First-principles data

[PBE+U] monoclinic Na4Eu2GeAs4 (Cc): lattice constant a = 9.681 Å, lattice constant b = 16.70 Å, lattice constant c = 7.435 Å, β of the conventional cell = 91.60 °
[HSEsol] diamond cubic Si (Fd-3m): calculated band gap = 1.09 eV [expt.: band gap 1.12 eV (diamond structure)]
[PW91] A15 Mo3Si (Pm-3n): density of states within about 0.2 eV of the Fermi level = 0.493 states/eV per atom
[rigid-ion Morse (force field)] α-LiAlO2 (remark: without LO-TO splitting): highest zone-center phonon frequency = 849 cm⁻¹
[PET-OMat-S (machine-learned potential)] orthorhombic Cd2ReC2 (Imm2): volume = 19.0 Å³ per atom
[GGA-PBE] rhombohedral PbMgSeTe (R3m): calculated band gap = 0.55 eV
[GGA-PBEsol] GaTe, freestanding sheet: ionization potential = 5.34 eV
[EAM (force field)] hcp Re (P63/mmc), (0001) biaxial strain, ε = +0.75%: volume = 14.9 Å³ per atom [expt.: unstrained Re (P63/mmc): volume 14.71 Å³/atom (diffraction)]
[GGA-PBE] orthorhombic Al3P2As (Pmm2), +2.4% [001]/[100] shear strain: lowest optical phonon at the zone centre (negative if imaginary) = 75.75 cm⁻¹
[PET-OMat-S (machine-learned potential)] tetragonal YHfN2 (P4/mmm): bulk modulus = 203 GPa
[HSE06@PBE] trigonal CdGe2I6 (P-3m1), +2.25% [11-20]/[1-100] shear strain: calculated band gap = 2.45 eV
[GGA-PBE] cubic FePb2TaO6 (Fm-3m) (remark: doubtful): largest spin moment on one atom = 3.994 μB [expt.: FePb2TaO6 (alloy, R3m): ordered moment 3.08 μB (for Fe, 10 K, neutron powder diffraction)]
[PET-OMAD-S (machine-learned potential)] Sr4In2PN (Amm2), +1% uniaxial strain along [100]: energy relative to the unstrained cell = 0.502 meV/atom, uniaxial stress, positive in tension = 0.554 GPa
[WC] L12 NbZn3 (Pm-3m): density of states within about 0.2 eV of the Fermi level = 0.341 states/eV per atom, mean Fermi velocity = 5.574 10⁵ m/s
[GGA-PBE] rhombohedral Al2S3 (R-3c), (0001) biaxial strain, ε = -3%: volume = 16.8 Å³ per atom
[GGA-PBE] trigonal CuNiSn2 (P-3m1): density = 8.161 g/cm³, mean distance to the nearest neighbour = 2.598 Å, lattice constant a = 4.058 Å, lattice constant c = 5.132 Å, mean distance from the Cu site to its 8 nearest neighbours = 2.678 Å
[r²SCAN] CaC2-type LuC2: volume = 12.8 Å³ per atom
[GGA-PBEsol] rhombohedral MgIr4O8 (R3m): density of states within about 0.4 eV of the Fermi level = 0.585 states/eV per atom
[GGA-PBE] hexagonal MgY2S4 (P-6m2): volume = 28.3 Å³ per atom
[LDA] LiBS2 (P3m1), +2% uniaxial strain along [0001]: calculated band gap = 0.68 eV
[LDA] Li2InAs (P63/mmc), at 2 GPa: density of states within about 0.2 eV of the Fermi level = 0.406 states/eV per atom
[PET-OMat-S (machine-learned potential)] trigonal GaAl2N3 (P3m1), (10-10) biaxial strain, ε = -0.75%: energy relative to the unstrained cell = 1.619 meV/atom, mean in-plane stress, positive in tension = -3.103 GPa
[LDA] hexagonal SiP2O7 (P63/m), (0001) biaxial strain, ε = +1%: hole mass (harmonic mean over directions) = 1.775 m_e
[PBE+U] tetragonal CsFe2F7 (I4/mcm): calculated gap between filled and empty bands at the mesh's k-points, which can be wider than the band gap (0 if under 0.1 eV) = 3.99 eV